Benchmark for LiIrIn2 (Fm-3m)

Lattice constant a
- calculated, GGA-PBE: 6.527 Å
- calculated, r²SCAN: 6.48 Å
- calculated, GGA-PBEsol: 6.446 Å
- lab: 6.464 Å (diffraction)

Volume
- calculated, vdW-DF-cx: 17.24 Å³/atom
- calculated, GGA-PBE: 17.46 Å³/atom
- calculated, rSCAN: 17.04 Å³/atom
- calculated, PBEsol+SOC: 16.77 Å³/atom
- calculated, rev-vdW-DF2: 17.42 Å³/atom
- calculated, r²SCAN: 17 Å³/atom
- calculated, PET-OMat-S (machine-learned potential): 17.52 Å³/atom
- calculated, BEEF-vdW: 17.71 Å³/atom
- calculated, GGA-PBEsol: 16.73 Å³/atom
- calculated, PET-MAD-S 1.6 (machine-learned potential): 16.97 Å³/atom
- calculated, vdW-DF: 18.39 Å³/atom
- calculated, MS2: 16.66 Å³/atom
- calculated, LDA: 16.18 Å³/atom
- calculated, TPSS: 17.12 Å³/atom
- lab: 16.88 Å³/atom (diffraction)